Computed values

compound; symmetry; case; method; remark; result; observed
BaO6SrTi2; Imm2, No. 44; under uniaxial strain of +1.2% in the [100] direction; PBEsol; -; "length of lattice vector a 5.656 Å; b lattice parameter 7.822 Å; length of lattice vector c 5.604 Å; density 5.582 g/cm^3; mean nearest-neighbor separation 2.056 Å; shortest Ti–neighbor distance in the first coordination shell 1.878 Å"; -
Au2AgIn; Pmm2; -; PBEsol; -; "length of lattice vector a 3.272 Å; b lattice parameter 4.609 Å; length of lattice vector c 4.758 Å; density 14.27 g/cm^3; mean nearest-neighbor separation 2.875 Å"; -
Si3C2Ge; Pmm2; -; PBEsol; doubtful: the k-mesh, or the interpolation on it, may be too coarse; "length of lattice vector a 3.088 Å; b lattice parameter 10.58 Å; length of lattice vector c 4.804 Å; density 3.829 g/cm^3; mean nearest-neighbor separation 1.983 Å; shortest Ge–neighbor distance in the first coordination shell 2.314 Å"; -
GeO4Si; P321, No. 150; biaxially strained by -2% in the (0001) plane; r2SCAN; -; "length of lattice vector a 5.002 Å; length of lattice vector c 8.943 Å; density 2.822 g/cm^3; mean nearest-neighbor separation 1.659 Å; shortest O–neighbor distance in the first coordination shell 1.603 Å; maximum distance from O to its first-shell neighbors 1.741 Å"; -
AgK2Sb; Cmcm, No. 63; -; PBE; -; "length of lattice vector a 10.58 Å; b lattice parameter 8.336 Å; length of lattice vector c 6.360 Å; density 3.644 g/cm^3; mean nearest-neighbor separation 3.158 Å"; -
corundum-type Mg4O9Ta2; -; biaxially strained by +3% in the (11-20) plane; r2SCAN; -; "length of lattice vector a 5.242 Å; length of lattice vector c 14.45 Å; density 5.981 g/cm^3; mean nearest-neighbor separation 1.971 Å; shortest Ta–neighbor distance in the first coordination shell 1.903 Å; maximum distance from Ta to its first-shell neighbors 2.160 Å"; unstrained Mg4O9Ta2 (P-3c1): a = 5.163, c = 14.035 Å (single crystal, single-crystal X-ray diffraction)
Ba2Cl3Hf2P3; P-6m2, No. 187; -; PBEsol; -; "length of lattice vector a 6.687 Å; length of lattice vector c 6.146 Å; density 5.797 g/cm^3; mean nearest-neighbor separation 2.729 Å; shortest Hf–neighbor distance in the first coordination shell 2.536 Å; maximum distance from Hf to its first-shell neighbors 2.742 Å"; -
Li2Co3TaO8; R-3m; -1% uniaxial strain along [0001]; PBEsol; -; "length of lattice vector a 5.784 Å; length of lattice vector c 13.73 Å; density 6.256 g/cm^3; mean nearest-neighbor separation 1.906 Å; shortest O–neighbor distance in the first coordination shell 1.892 Å; maximum distance from O to its first-shell neighbors 1.993 Å"; -
CrO4V; Cmmm, No. 65; relaxed from Cmmm; PBE; -; "length of lattice vector a 6.359 Å; b lattice parameter 6.430 Å; length of lattice vector c 2.880 Å; density 4.708 g/cm^3; mean nearest-neighbor separation 1.915 Å; minimum distance from Cr to any other atom 1.919 Å"; -
Mg3CdO4; Pm-3m; at 1.5 GPa; PBEsol; -; "length of lattice vector a 4.382 Å; density 4.922 g/cm^3; mean nearest-neighbor separation 2.191 Å; shortest Mg–neighbor distance in the first coordination shell 2.191 Å; maximum distance from Mg to its first-shell neighbors 2.191 Å; (V − V0)/V0 -0.943 %"; -
AgZn3B; P6/mmm; at 6 GPa; PBE; -; "length of lattice vector a 5.181 Å; length of lattice vector c 5.721 Å; density 7.862 g/cm^3; mean nearest-neighbor separation 2.314 Å; average first-shell bond length around the Ag site 2.955 Å"; -
CuO4SnZn2; C2/m, No. 12; biaxially strained by +1.5% in the (001) plane; PBE; -; "length of lattice vector a 11.93 Å; b lattice parameter 3.349 Å; length of lattice vector c 6.320 Å; density 5.772 g/cm^3; mean nearest-neighbor separation 1.958 Å; shortest Sn–neighbor distance in the first coordination shell 2.127 Å"; -